Calculated properties

formula & space group & system & functional & atomic volume [Å3/atom] & measured \\
\hline
hcp gold & P6_3/mmc & initial structure: hcp & AM05 & 17.0 & volume = 17.77 Å³/atom (diffraction) \\
ScRhAu2 & P4/mmm & uniaxial strain ε = +3% along [110] & mBEEF & 16.4 & - \\